1. NbWGe2Si2 (Cmmm, orthorhombic): PBE V/N 15 Å^3/atom
2. Fe2Pt3PdNi2 (Pmm2, orthorhombic): PBE magnetization M 1.2 μB/atom
3. rhodochrosite (manganese carbonate) (R-3c, rhombohedral): WC (remark: not the ground state; doubtful: it includes the strain energy of another functional's geometry) formation energy -1.4 eV/atom [expt.: formation enthalpy = -213.9 kcal/mol (crystalline)]
4. Al2Ga2P2AsSb (Cm, monoclinic), 4 + 4 superlattice: PET-OMAD-S (machine-learned potential) V/N 23 Å^3/atom
5. indium (P63/mmc, hexagonal): MACE-MPA-0 (machine-learned potential) V/N 27 Å^3/atom [expt.: In (I4/mmm): volume = 26.02 Å³/atom (diffraction)]
6. Mo2SSe2Te (Pm, monoclinic): HSE06 calculated energy band gap 1.1 eV
7. tungsten diselenide, 2D sheet, two layers, parallel, Se over Se: PBE electron affinity (EA) 3.5 eV
8. LiMg (P-6m2, hexagonal), 3 + 3 superlattice: LAK V/N 22 Å^3/atom